DFT results

Crystal & Symmetry & System & Theory & Remark & Result & observed \\
\hline
monoclinic CdBH$_{5}$ & C2/c & - & DFT-LDA & - & m$_{e}$* 0.55 m_0 & - \\
orthorhombic GeSc$_{2}$S$_{4}$ & Cmme & - & r²SCAN & - & average volume per atom 20.6 Å3/atom & - \\
orthorhombic SbNS$_{2}$Cl$_{6}$ & Immm & - & r2SCAN+D3(BJ) & - & m$_{e}$* 0.59 m_0 & - \\
monoclinic Y-Ag-Cd compound YAgCd & C2/m & - & HSE & doubtful: it relaxed to a cell whose proportions differ from the given one's by over 8%; without LO-TO splitting & highest optical phonon frequency at Γ 164 cm⁻¹ & - \\
orthorhombic magnesium tantalum sulfide MgTa$_{2}$S$_{4}$ & Imm2 & - & rVV10 & doubtful: the gap is so narrow that the bands may be crossed or inverted & calculated minimum vertical band gap 0.427 eV & - \\
tetragonal RbSbV$_{2}$O$_{6}$ & I-42m & pressure: 6 GPa & r²SCAN & - & lattice parameter a 5.358 Å; unit-cell edge length c 7.712 Å; ρ$_{calc}$ 6.078 g/cm^3; ⟨d$_{NN}$⟩ 2.040 Å; shortest Rb–neighbor distance in the first coordination shell 2.613 Å; maximum distance from Rb to its first-shell neighbors 2.844 Å & - \\
Cr2NiAu & P4/mmm & -1.2% uniaxial strain along [110] & HSE & doubtful & strain energy 0.462 meV/atom; σ$_{uniaxial}$ (tensile > 0) -0.973 GPa & - \\
orthorhombic Ta-Nb-Pt compound Ta$_{2}$Nb$_{3}$Pt & Cmmm & - & HSE & - & average volume per atom 17.3 Å3/atom & - \\
Fe7InN2 & Fm-3m & -0.75% biaxial strain in the (001) plane & HISS & - & magnetization M 1.74 Bohr magnetons per atom & - \\
rhombohedral AgBiS$_{2}$ (silver bismuth sulphide) & R3m & - & GW (G0W0 from HSE06) & - & calculated energy gap 2.44 eV & AgBiS2 (alloy, Fm-3m): band gap = 0.79 eV (photothermal deflection spectroscopy) \\
monoclinic manganese niobium vanadium oxide Mn$_{2}$NbVO$_{8}$ & P2/m & - & r²SCAN & - & magnetization M 0.67 Bohr magnetons per atom & - \\
orthorhombic CH$_{3}$Br & Cmc2$_{1}$ & - & HSEsol & - & calculated energy gap 5.92 eV & - \\
rhombohedral lead cadmium tin telluride Pb$_{3}$CdSnTe$_{5}$ & R3m & biaxially strained by +1.6% in the (0001) plane, cell otherwise fixed & HSE & - & calculated minimum vertical band gap 1.027 eV & - \\
cubic indium manganese zinc fluoride In$_{2}$MnZnF$_{6}$ & Fm-3m & [110] axis strained uniaxially by -1% & HSE & - & maximum atom-resolved spin moment 4.445 Bohr magnetons & - \\
tetragonal BaSnO$_{2}$Br$_{2}$ & P4mm & - & r2SCAN+rVV10 & - & ΔH$_{f}$ -1.84 eV/atom & - \\
tetragonal Mn-Fe-In compound Mn$_{2}$Fe$_{5}$In & I4/mmm & - & GGA-PBEsol & - & ρ$_{calc}$ 8.868 g/cm^3; ⟨d$_{NN}$⟩ 2.441 Å; lattice parameter a 3.911 Å; unit-cell edge length c 12.34 Å; In-site bond length averaged over the 14 nearest neighbours 2.715 Å & - \\